Calculated properties

formula  symmetry  case  functional  remark  result  experiment
BaCoCuP2 (barium cobalt copper phosphide)  I-4m2  -  HSE06  -  E_form -0.51 eV/atom  -
Zn2Y2Cu2As3P  Cm  -  r2SCANh+SOC  -  calculated lowest direct bandgap 0.549 eV  -
D1a WNi4  -  uniaxial [110] strain of +1.2%  HSE06  -  V/N 11.3 Å3/atom  unstrained WNi4 (I4/m): volume = 11.67 Å³/atom (diffraction)
Cl  Cmce  at 4 GPa  optB86b-vdW  without LO-TO splitting  highest phonon wavenumber at q = 0 (without LO–TO splitting) 448 1/cm  Cl (Cmce) at ambient pressure: highest zone-centre phonon = 539 cm⁻¹ (Raman spectroscopy)